compound, space group, theory, remark, result, experiment
orthorhombic NdFeO3, -, revTPSS, 4f levels left out, computed Eg^dir 0.91 eV, optical gap = 2.06 eV (orthorhombic)
β-Mo2N, -, vdW-DF2, -, K0 254 GPa, Mo2N (phase not stated): bulk modulus = 301 GPa
CsCl-type TlBr, Pm-3m, PBEsol, -, computed band gap 1.59 eV, band gap = 2.68 eV
columbite CoNb2O6, -, B3LYP, -, computed band gap 3.99 eV, -